Computed values

crystal  space group  case  functional  remark  result  measured
L12 Fe₃Ga  -  -2% biaxial strain in the (001) plane  HSE03  -  DOS near EF (about ±0.2 eV) 0.379 states/eV per atom; near-EF spin polarization -31.33 %; max. atomic spin moment ms 3.050 μ_B; strain energy -16.25 meV per atom; avg. in-plane stress (+ = tension) 1.310 GPa  unstrained Fe3Ga (Fm-3m): ordered moment = 2.5 μB (for Fe)
Ir2Cu2Pt  C2/m  -  hybrid DFT (HSE06)  -  DOS near EF (about ±0.2 eV) 0.518 states/eV per atom  -
CoSnSi  F4̄3m, No. 216  -  DFT (r2SCAN)  -  DOS near EF (about ±0.2 eV) 0.418 states/eV per atom; average Fermi velocity 6.921 10⁵ m/s; intraband plasma frequency ωp (isotropic average) 5.806 eV; bulk resistivity × MFP, directional mean 10.56 10⁻¹⁶ Ω m²  -
TaNiSi  P-6m2  -  DFT (PBEsol)  -  DOS near EF (about ±0.2 eV) 0.514 states/eV per atom; average Fermi velocity 2.562 10⁵ m/s  -
ordered ScTe₀.₅S₀.₅  P6₃/mmc, No. 194  -2.4% biaxial strain in the (0001) plane  DFT (r2SCAN)  -  DOS near EF (about ±0.2 eV) 0.311 states/eV per atom; strain energy 11.31 meV per atom; avg. in-plane stress (+ = tension) -3.690 GPa  -
Mn4STe3  R3m  on the lattice of Zn4STe3  DFT (LDA)  -  DOS near EF (about ±0.2 eV) 0.838 states/eV per atom; near-EF spin polarization -40.50 %; max. atomic spin moment ms 4.332 μ_B  -
Mo5Ge2Si3  P4/mmm  -  rev-vdW-DF2  -  DOS near EF (about ±0.2 eV) 0.999 states/eV per atom  -
TiRhAg₂  I4/mmm, No. 139  at 3 GPa  DFT (LDA)  -  DOS near EF (about ±0.2 eV) 0.408 states/eV per atom; average Fermi velocity 4.167 10⁵ m/s  -
W₂Ti  Cmmm, No. 65  on the lattice of W2Mo  r2SCAN+D3(BJ)  -  DOS near EF (about ±0.2 eV) 1.042 states/eV per atom  -
ZrWSSe₃  P3m1, No. 156  -  rev-vdW-DF2  -  DOS near EF (about ±0.2 eV) 0.297 states/eV per atom  -
NbTiGeSi₃  C2, No. 5  -  HISS  -  DOS near EF (about ±0.2 eV) 0.179 states/eV per atom  -
Mo2Zn2C  P63/mmc  -  rev-vdW-DF2  -  DOS near EF (about ±0.2 eV) 0.798 states/eV per atom  -
BaSi₂ (barium silicide)  P6/mmm, No. 191  -1% uniaxial strain along [11-20]  revTPSS  -  DOS near EF (about ±0.2 eV) 0.569 states/eV per atom; average Fermi velocity 5.665 10⁵ m/s; strain energy 0.341 meV per atom; uniaxial stress (tension positive) -0.524 GPa  -
ScPtPdIn  F4̄3m, No. 216  -  optB88-vdW  -  DOS near EF (about ±0.2 eV) 0.489 states/eV per atom; average Fermi velocity 6.519 10⁵ m/s  -
LaAgPdIn  R3m, No. 160  -  hybrid DFT (HSE06)  -  DOS near EF (about ±0.2 eV) 0.692 states/eV per atom; average Fermi velocity 4.836 10⁵ m/s  -
Sr₃InO  Pm3̄m, No. 221  -2% biaxial strain in the (001) plane  BEEF-vdW  -  DOS near EF (about ±0.2 eV) 0.852 states/eV per atom; avg. in-plane stress (+ = tension) -0.942 GPa  -
Ga₂AlPSb₂  I4̄m2, No. 119  -  WC  -  DOS near EF (about ±0.2 eV) 0.373 states/eV per atom  -
AuInTe₄  C2/m, No. 12  -  HSEsol+SOC  -  DOS near EF (about ±0.2 eV) 0.361 states/eV per atom  -
ZrSSe  R3̄m, No. 166  on the lattice of PtSSe  TM  -  DOS near EF (about ±0.2 eV) 0.102 states/eV per atom  -
HfCu₆Ga  P4/mmm, No. 123  -  WC  -  DOS near EF (about ±0.2 eV) 0.519 states/eV per atom  -
ordered GeS₀.₅SeTe₀.₅  P3m1, No. 156  -  r2SCAN+rVV10  -  DOS near EF (about ±0.2 eV) 0.330 states/eV per atom  -
BaAu₂BAs  I4mm, No. 107  on the lattice of BaIr2BAs  r2SCAN+D3(BJ)  -  DOS near EF (about ±0.2 eV) 0.469 states/eV per atom  -
CuAg  Fd3̄m, No. 227  on the lattice of PdAg  hybrid DFT (HSE06)  doubtful  DOS near EF (about ±0.2 eV) 0.274 states/eV per atom  -
ScBC  P6₃/mmc, No. 194  -  hybrid DFT (HSE06)  -  DOS near EF (about ±0.2 eV) 0.090 states/eV per atom  -